We ran PET-OMat-S (machine-learned potential) on marcasite iron disulfide [Pnnm] (+1.5% biaxial strain parallel to (001)) and found that its energy relative to the unstrained cell is 5.977 meV/atom and its mean in-plane stress, positive in tension is 4.484 GPa.
We ran DFT (r2SCAN) on orthorhombic B2CoNi [Amm2] (pressure: 8 GPa) and found that its density of states within about 0.2 eV of the Fermi level is 0.468 states/eV per atom, its mean Fermi velocity is 3.606 10⁵ m/s, its Drude plasma energy (mean over directions) is 5.109 eV and its resistivity times mean free path, ρλ (mean over directions) is 7.883 10⁻¹⁶ Ω m².
When cubic Mg3Se4Zn [P-43m] is calculated with DFT (PBEsol), the hole mass (harmonic mean over directions) is 0.416 m_e, the shear modulus (Hill average) is 17.22 GPa, the Young's modulus (Hill average) is 46.47 GPa, the elastic constant C11 is 64.75 GPa and the elastic constant C12 is 44.50 GPa.
We ran r²SCAN+rVV10 on Pb5Se3Te2 [C2/m] and found that its calculated band gap is 0.7 eV.
When gamma-silicon nitride is calculated with AM05, the calculated band gap is 3.3 eV. When it is measured, the band gap is 4.8 eV (cubic spinel, powder, soft X-ray absorption and emission spectroscopy).
We ran DFT (PBEsol) on B5N4P [I-4] and found that its long-wavelength refractive index (mean over directions) is 2.417 and its birefringence (extraordinary less ordinary index) is -0.012.
When Sn3Ge4C3 [Cm] is calculated with DFT-LDA, the volume is 17 Å³ per atom.
When orthorhombic Hg3LaSi [Fmm2] is calculated with DFT (PBEsol), the density of states within about 0.4 eV of the Fermi level is 0.344 states/eV per atom and the highest zone-centre vibration of the computed cell is 323.8 cm⁻¹.